Calculated properties

Calculations on GaAlAs2 in R3m with G0W0 from r2SCAN yield a lowest direct r2SCAN+G0W0 bandgap of 2.07 eV and a ΔEg (direct minus fundamental, G0W0 from r²SCAN) of 0.00 eV.
Calculations on WOSCl in C2 (start: r²SCAN) with G0W0 from r2SCAN yield a lowest direct r2SCAN+G0W0 bandgap of 1.98 eV and a ΔEg (direct minus fundamental, G0W0 from r²SCAN) of 0.09 eV.
With G0W0 from r2SCAN, we obtain for CsGaCl4 in I4_1/a (start: r²SCAN) a lowest direct r2SCAN+G0W0 bandgap of 8.06 eV and a ΔEg (direct minus fundamental, G0W0 from r²SCAN) of 0.04 eV.
Calculations on Rb3Au3Sb2 in R-3m with G0W0 from r2SCAN yield a lowest direct r2SCAN+G0W0 bandgap of 2.01 eV and a ΔEg (direct minus fundamental, G0W0 from r²SCAN) of 0.19 eV.
Calculations on GeTe in Pmn2_1 (start: r²SCAN) with G0W0 from r2SCAN yield a lowest direct r2SCAN+G0W0 bandgap of 0.70 eV and a ΔEg (direct minus fundamental, G0W0 from r²SCAN) of 0.12 eV.
Calculations on beta-GaS with G0W0 from r2SCAN yield a lowest direct r2SCAN+G0W0 bandgap of 3.13 eV and a ΔEg (direct minus fundamental, G0W0 from r²SCAN) of 0.38 eV. As measured, it has a smallest direct gap of 3.1 eV (hexagonal layered).
With G0W0 from r2SCAN, we obtain for MgSnF4 in P-1 (start: r²SCAN) a lowest direct r2SCAN+G0W0 bandgap of 6.32 eV and a ΔEg (direct minus fundamental, G0W0 from r²SCAN) of 0.12 eV.
Calculations on YOBr in P4/nmm with G0W0 from r2SCAN yield a lowest direct r2SCAN+G0W0 bandgap of 6.78 eV and a ΔEg (direct minus fundamental, G0W0 from r²SCAN) of 0.00 eV.
With G0W0 from r2SCAN, we obtain for PbSb2O6 in P-31m (start: r²SCAN) a lowest direct r2SCAN+G0W0 bandgap of 4.45 eV and a ΔEg (direct minus fundamental, G0W0 from r²SCAN) of 0.46 eV.
Calculations on Zn3MoN4 in Pmn21 (start: r²SCAN) with G0W0 from r2SCAN yield a lowest direct r2SCAN+G0W0 bandgap of 3.57 eV and a ΔEg (direct minus fundamental, G0W0 from r²SCAN) of 0.23 eV.
Calculations on Ag2MgGeS4 in I-4 with G0W0 from r2SCAN yield a lowest direct r2SCAN+G0W0 bandgap of 2.60 eV and a ΔEg (direct minus fundamental, G0W0 from r²SCAN) of 0.00 eV.
Calculations on Rb2Se2O5 in P1 with G0W0 from r2SCAN yield a lowest direct r2SCAN+G0W0 bandgap of 6.61 eV and a ΔEg (direct minus fundamental, G0W0 from r²SCAN) of 0.10 eV.
With G0W0 from r2SCAN, we obtain for CdGa2Te4 in I-42m a lowest direct r2SCAN+G0W0 bandgap of 1.49 eV and a ΔEg (direct minus fundamental, G0W0 from r²SCAN) of 0.00 eV.
With G0W0 from r2SCAN, we obtain for Li2BaSnSe4 in I-42m a lowest direct r2SCAN+G0W0 bandgap of 3.30 eV and a ΔEg (direct minus fundamental, G0W0 from r²SCAN) of 0.00 eV. In the lab, it shows a band gap of 2.18 eV (powder).
Calculations on Na2Th2P3F in R3m with G0W0 from r2SCAN yield a lowest direct r2SCAN+G0W0 bandgap of 1.81 eV and a ΔEg (direct minus fundamental, G0W0 from r²SCAN) of 0.07 eV.
With G0W0 from r2SCAN, we obtain for KAlTiO4 in P63 a lowest direct r2SCAN+G0W0 bandgap of 7.21 eV and a ΔEg (direct minus fundamental, G0W0 from r²SCAN) of 0.01 eV.
Calculations on NaLaO2 in I4_1/amd with G0W0 from r2SCAN yield a lowest direct r2SCAN+G0W0 bandgap of 5.34 eV and a ΔEg (direct minus fundamental, G0W0 from r²SCAN) of 0.00 eV.
Calculations on HgGaAlSe4 in I-4 with G0W0 from r2SCAN yield a lowest direct r2SCAN+G0W0 bandgap of 2.33 eV and a ΔEg (direct minus fundamental, G0W0 from r²SCAN) of 0.00 eV.
Calculations on Lu2InGa3O9 in P6_3cm (start: r²SCAN) with G0W0 from r2SCAN yield a lowest direct r2SCAN+G0W0 bandgap of 4.73 eV and a ΔEg (direct minus fundamental, G0W0 from r²SCAN) of 0.00 eV.
With G0W0 from r2SCAN, we obtain for CsBrF in P4/mmm a lowest direct r2SCAN+G0W0 bandgap of 5.86 eV and a ΔEg (direct minus fundamental, G0W0 from r²SCAN) of 0.06 eV.
Calculations on KAlTe2 in I4/mcm with G0W0 from r2SCAN yield a lowest direct r2SCAN+G0W0 bandgap of 3.20 eV and a ΔEg (direct minus fundamental, G0W0 from r²SCAN) of 0.06 eV.
Calculations on Na5Li4Ta3S12 in P2/c with G0W0 from r2SCAN yield a lowest direct r2SCAN+G0W0 bandgap of 3.01 eV and a ΔEg (direct minus fundamental, G0W0 from r²SCAN) of 0.00 eV.
With G0W0 from r2SCAN, we obtain for Tl2HgGeSe4 in I-42m (start: r²SCAN) a lowest direct r2SCAN+G0W0 bandgap of 1.55 eV and a ΔEg (direct minus fundamental, G0W0 from r²SCAN) of 0.02 eV.
Calculations on rutile (TiO2) (start: r²SCAN) with G0W0 from r2SCAN yield a lowest direct r2SCAN+G0W0 bandgap of 3.38 eV and a ΔEg (direct minus fundamental, G0W0 from r²SCAN) of 0.00 eV. In experiments on it, the smallest direct gap is 3.2 eV (rutile).